Calculations on Ba3 Nb1 O7 Rh1 (I4mm) with DFT-PBEsol yield an a of 4.064 Å, a cell length c of 21.31 Å, a crystal density of 6.789 g/cm^3 and a mean nearest-neighbour (NN) spacing of 2.163 Å. Calculations on a sheet of S1 Se1 V1 (cell parameters taken from MoSSe) with DFT-r2SCAN yield an ionization potential (IP) of 5.96 eV. Calculations on cadmium(II) fluoride (CdF2) (Fm-3m) (cell parameters taken from HgF2) with DFT-PBE yield a VRH shear modulus G of 14.30 GPa, an E_Hill of 39.75 GPa, a C11 of 124.5 GPa, a C12 of 27.81 GPa and a C44 of 4.25 GPa. In experiments on unstrained CdF2 (Fm-3m), the C12 is 66.74 GPa. In experiments on unstrained CdF2 (cubic, Fm-3m), the C44 is 21.8 GPa. In experiments on unstrained CdF2 (fluorite, Fm-3m), the shear modulus is 33.01 GPa (295 K, Hill average of single-crystal constants, ultrasonic pulse) and the C11 is 186 GPa (single crystal, 300 K, ultrasonic). Calculations on α-gallia (under uniaxial strain of +1.2% in the [11-20] direction) with PBE+D3(BJ) yield a calculated band gap of 2.69 eV. In the lab, unstrained Ga2O3 (α, corundum, R-3c) shows a band gap of 5.1 eV. Calculations on C2 Ge1 Re4 Si1 Y2 (Amm2) (-1.2% (001) biaxial strain) with DFT-r2SCAN (remark: doubtful: the average over energy may be far from the value at the Fermi level itself, and can even change the other way) yield a D(E) averaged from about 0.2 eV below to about 0.2 eV above EF of 0.479 states/eV per atom. With SevenNet-l3i5 (machine-learned potential), we obtain for C4 Hf3 Mo3 Si2 (P-3m1) a lowest zone-center optical phonon frequency (negative if imaginary) of 50.59 cm⁻¹. With DFT-PBE, we obtain for Cs1 P2 Sb1 (Fd-3m) an a of 11.50 Å, a crystal density of 2.766 g/cm^3 and a mean nearest-neighbour (NN) spacing of 3.059 Å. With DFT-PBEsol, we obtain for Hg2 S1 Te1 (R-3m) a mean atomic volume of 23.8 Å³/atom. Calculations on Hf1 N2 Ti1 (Pmmn) (under 1.5 GPa pressure) with DFT-PBE yield a maximum first-shell bond length around hafnium of 2.234 Å and a volume change of -0.568 %. Calculations on Ge3 In2 Li2 O12 Si1 (P1) with MACE-MPA-0 (machine-learned potential) yield a formation energy per atom of -2.06 eV/atom. Calculations on Ge1 Pd2 Pt2 Sn1 (Pmmm) with DFT-PBEsol yield a calculated band gap of 0.00 eV. With DFT-r2SCAN, we obtain for Ag1 C1 Cd2 Cl1 (Imma) (Ima2 configuration) a calculated band gap of 1.39 eV. With DFT (LDA), we obtain for Hf2SiN4 (Cc) a reciprocal of the direction-averaged inverse hole effective mass of 2.462 mₑ. Calculations on Co8 Nb1 Ta2 Ti1 (R3m) with MACE-MPA-0 (machine-learned potential) yield a C44 of 68.49 GPa. With DFT-PBE, we obtain for NiSi (P63/mmc) (started as NiAs type) a crystal density of 5.606 g/cm^3, a mean nearest-neighbour (NN) spacing of 2.358 Å, an a of 3.510 Å, a cell length c of 4.818 Å and a d_min(Ni–any atom) of 2.358 Å. Experimentally, NiSi (Pnma) has a density of 5.92 g/cm³. With DFT-PBEsol, we obtain for hcp cadmium metal (under 3 GPa pressure) a D(E) averaged from about 0.2 eV below to about 0.2 eV above EF of 0.216 states/eV per atom and an average band velocity magnitude at EF of 14.27 10⁵ m/s.